crystal	symmetry	lab value	theory	volume [Å³ per atom]
Ag1 Al1 La4	P2₁/m	-	DFT (r2SCAN)	31
Cl5 Cs1 Cu1 Y1	C2/c	-	r2SCAN+rVV10	30
C1 Te5 Zr4	C2/m	-	r2SCAN+rVV10	25
SrCaIr2Si2	P4mm	-	DFT (r2SCAN)	22
C₁₄H₁₅NO₃S	P2₁	-	r2SCAN+rVV10	10
As1 Na1 O4 Rb2	P2₁/m	-	DFT (r2SCAN)	17
Ga3 Nb1 V2	Cmmm	-	DFT (r2SCAN)	15
NaEuFeH6	F-43m	-	DFT (r2SCAN)	10
Y6CoAs2	Imm2	-	DFT (r2SCAN)	25
Al1 Ba2 Se5 Y1	P1̄	-	r2SCAN+rVV10	29
Tl2Sc2NpS6	C2/m	-	r2SCAN+rVV10	26
Ba1 La4 O8 Sr1	Pmc2₁	-	DFT (r2SCAN)	17
NiReF6	P-1	-	r2SCAN+U+rVV10	13
Fe1 Rh1 Ti2	Fm3̄m	-	DFT (r2SCAN)	14
Ge1 Ni1	C2/m	Ge1 Ni1 (Pnma): volume 13.40 Å³/atom (diffraction)	DFT (r2SCAN)	13
Rb2AuVS4	Fddd	-	r2SCAN+rVV10	27
In2 Mn1 Pd5	Fmmm	-	DFT (r2SCAN)	16
Br1 La1 O4 S1	C2/m	-	DFT (r2SCAN)	17
USeS	Pnma	-	DFT (r2SCAN)	22
Ba3NCl3	C2/m	-	r2SCAN+rVV10	32
Al3 Hf2 Pt1	R3̄m	-	DFT (r2SCAN)	17
Ga1 Mg5	P6̄m2	-	DFT (r2SCAN)	22
Fe3 N3 Nb2 V4	C2/c	-	DFT (r2SCAN)	11
Ba1 K2 O8 Pb3	R3m	-	DFT (r2SCAN)	18
La2Zn2InGa	P3m1	-	DFT (r2SCAN)	24
Au2 Ga2 Mg1	P6₃/mmc	-	DFT (r2SCAN)	20
C4 Cl2 K2 N4 Pt1	P2₁/c	volume 20.15 Å³/atom (diffraction)	DFT (r2SCAN)	20
Bi1 Sb1 Sc2 Y2	I4mm	-	r2SCAN+rVV10	26
Ca2 Ga4 Pd3 Si1	P4̄m2	-	DFT (r2SCAN)	19
Ag1 Ga1 Ge2 O6	C2/c	-	DFT (r2SCAN)	14
La1 O6 Pa1 Sr2	P2₁/c	-	DFT (r2SCAN)	17
Ga2 Pt1 Zr1	Cmcm	-	DFT (r2SCAN)	17